Calculated properties

Q: What does r2SCAN meta-GGA give for a gold-for-rhodium substitution (AuRh) in intermetallic Zr2Rh in I4/mcm, no. 140 (sublattice concentration 1/8)?
A: The a-axis lattice constant is 6.540 Å, the lattice parameter c is 5.600 Å, the average distance from the impurity site to the 10 nearest atoms is 2.857 Å and the volumetric strain based on volume per atom is 0.531 %.

Task: estimate the DFT-LDA result for intermetallic PtAl in P4/mmm, no. 123.
Answer: DOS within ~0.2 eV of EF 0.341 states/eV per atom and average band velocity magnitude at EF 9.114 10⁵ m/s

Q: What does PBE+D3(BJ) give for an atomically thin sheet of indium gallium selenide InGaSe2 in P63mc, no. 186 (number of layers: 1)?
A: The calculated direct gap Eg,dir is 1.651 eV.

Q: What does PBE+D3(BJ) give for bismuth telluride iodide in P3m1, no. 156?
A: The a-axis lattice constant is 4.338 Å, the lattice parameter c is 6.819 Å, the mass per unit volume is 6.925 g cm⁻³, the mean NN distance is 3.117 Å and the average spacing between neighboring layers is 6.819 Å.
When BiTeI (P3m1) is measured, a = 4.339 Å and the density is 6.91 g/cm³.

Q: What does DFT-LDA give for the (11-20) facet of AsGaInN in P3m1, no. 156 (7.5 Å thick film)?
A: The CBM depth below vacuum is 4.70 eV.

Task: estimate the DFT (PBE) result for the (11-20) surface of ferroelectric LiTaO3 in R3c (7.8 Å film).
Answer: calculated band gap 3.10 eV
Experiment gives bulk LiTaO3 (R3c) an optical gap of 4.64 eV (single crystal, optical absorption).

Q: What does SevenNet-l3i5 (machine-learned potential) give for the (010) facet of indium hafnium oxide In2Hf2O7 in C2/m, no. 12 (13.5 Å thick film)?
A: The surface energy per unit area is 0.83 J/m^2.

Task: estimate the EAM (force field) result for the (100) facet of intermetallic TiMo in Cmmm, no. 65 (6.3 Å thick film).
Answer: surface energy per unit area 2.02 J/m^2

Task: estimate the DFT (PBEsol) result for the (11-20) facet of tungsten mononitride in P63mc, no. 186 (5.8 Å thick film).
Answer: WF 4.03 eV
In the lab, WN (phase not stated) shows a work function of 5 eV.

Q: What does DFT (PBEsol) give for the (11-20) facet of indium gallium aluminum arsenide InGa2Al2As5 in R3m, no. 160 (4.1 Å thick film)?
A: The calculated direct gap Eg,dir is 1.767 eV.

Q: What does DFT (PBE) give for a neutral O vacancy (4-fold site) in YAlO3 in Pnma (40-atom cell, from the pure elements)?
A: The E_form is 6.43 eV.

Q: What does DFT-LDA give for a hafnium-for-antimony substitution (HfSb) in a sheet of BiSbSe2Te (sublattice concentration 1/7) (remark: doubtful)?
A: The WF is 4.11 eV.

Q: What does DFT (PBEsol) give for a neutral vacant silicon site (VSi) (site 1 of 4) in C5Si4Ti in R3m, no. 160 (40-atom host supercell)?
A: The calculated max. energy gap near EF is 0.768 eV and the calculated energy separation between the highest filled and lowest empty states is 0.768 eV.

Q: What does LAK give for zincblende GeSn?
A: The DOS within ~0.4 eV of EF is 0.036 states/eV per atom.

Task: estimate the HSE06@PBE result for the (100) facet of magnesium cadmium zinc oxide MgCdZnO3 in Imm2, no. 44 (10.0 Å thick film).
Answer: calculated direct gap Eg,dir 2.277 eV

Q: What does DFT-LDA give for Ni2GaBi in Pmn21 (remark: doubtful: it includes the strain energy of another functional's geometry)?
A: The E_form is -0.05 eV/atom.

Q: What does DFT-LDA give for the sodium lithium gallium sulfide NaLi3Ga4S8 in P-4, no. 81?
A: The calculated band gap is 2.67 eV.

Q: What does SevenNet-0 (machine-learned potential) give for the cadmium copper aluminum oxide CdCuAl4O8 in F-43m, no. 216?
A: The polycrystalline transverse sound velocity is 3.361 km s⁻¹ and the Debye temperature ΘD from the average sound velocity is 517.4 K.

Task: estimate the DFT (PBE) result for Cd substituting for In (site 2 of 3) in In5P4As in I-4m2 (20% Cd).
Answer: a-axis lattice constant 4.210 Å, lattice parameter c 30.42 Å, average distance from the impurity site to the 4 nearest atoms 2.600 Å and volumetric strain based on volume per atom -0.381 %

Task: estimate the r2SCAN meta-GGA result for the (100) facet of AlAs2Ga2Sb in I-4m2, no. 119 (6.2 Å thick film).
Answer: CBM depth below vacuum 4.77 eV

Task: estimate the DFT (PBEsol) result for the (010) facet of tantalum molybdenum nitride TaMo3N4 in C2/m, no. 12 (4.3 Å thick film).
Answer: mean NN distance 2.079 Å, film thickness measured between the outermost atomic centers 2.704 Å and shortest interatomic contact 2.044 Å

Task: estimate the DFT (PBE) result for the lanthanum nickel silicide LaNiSi in I41md, no. 109.
Answer: a-axis lattice constant 4.192 Å, lattice parameter c 14.01 Å, mass per unit volume 6.088 g cm⁻³, mean NN distance 2.607 Å and shortest interatomic contact 2.371 Å
In experiments on it, a = 4.18, c = 14.078 Å (powder XRD).

Q: What does DFT (PBE) give for Ba2SrCdFe2O6 in C2/m?
A: The average volume per atom is 15.8 Å3/atom.

Q: What does DFT (PBE) give for O4SiSn in P321, no. 150?
A: The E_form is -1.86 eV/atom.

Q: What does PBE+D3(BJ) give for an atomically thin sheet of GaInSSe in R3m, no. 160 (2L) (remark: doubtful)?
A: The CBM depth below vacuum is 4.04 eV.

Task: estimate the DFT-LDA result for an iodine-for-tellurium substitution (ITe) in NbS3TeW in P3m1, no. 156 ((0001) biaxial strain ε∥ = +0.8% (ordered-cell indexing), 1 of 4 sublattice sites) (remark: doubtful: it includes the strain energy of another functional's geometry).
Answer: ΔE_sub -0.19 eV

Q: What does DFT-LDA give for CNNbW in Pmm2, no. 25?
A: The DOS within ~0.4 eV of EF is 0.128 states/eV per atom.

Q: What does DFT (PBE) give for intermetallic K2Ba3Sr3 in R3m, no. 160?
A: The DOS within ~0.2 eV of EF is 1.417 states/eV per atom.

Task: estimate the HSE06@PBE result for GeO4Si in Cmmm, no. 65.
Answer: calculated max. energy gap near EF 4.635 eV and calculated energy separation between the highest filled and lowest empty states 4.635 eV

Task: estimate the DFT (PBE) result for GaInSeTe in C2, no. 5.
Answer: average volume per atom 30.1 Å3/atom

Task: estimate the DFT (PBE) result for the calcium aluminum germanide CaAl2Ge2 in P-3m1, no. 164.
Answer: a-axis lattice constant 4.214 Å, lattice parameter c 7.171 Å, mass per unit volume 3.604 g cm⁻³, mean NN distance 2.663 Å and shortest interatomic contact 2.564 Å
As measured, it has a = 4.176, c = 7.177 Å (293 K, diffraction).

Q: What does DFT (PBE) give for the (110) facet of C49 hafnium disilicide (14.3 Å thick film)?
A: The surface energy per unit area is 1.82 J/m^2.